Simulation summary

Within r²SCAN, Hg1 Mg1 Te2 (Pmn2₁) is found to have a hole mass (harmonic mean over directions) of 0.431 m_e.

AlB2-type manganese diboride was studied in PET-OMat-S (machine-learned potential), where its volume equals 7.5 Å³/atom. When it is measured, the volume is 7.92 Å³/atom (diffraction).

F6 Ga1 In1 Mn1 (P312) (under biaxial strain of +3% in the (0001) plane, other dimensions fixed) was studied in r²SCAN, where its lowest optical phonon at the zone centre (negative if imaginary) equals 34.07 cm⁻¹.

Within r²SCAN, Cd2 Hg1 Mg2 Te5 (R3m) (under biaxial strain of -3.6% in the (0001) plane, other dimensions fixed) is found to have a lowest optical phonon at the zone centre (negative if imaginary) of 15.17 cm⁻¹.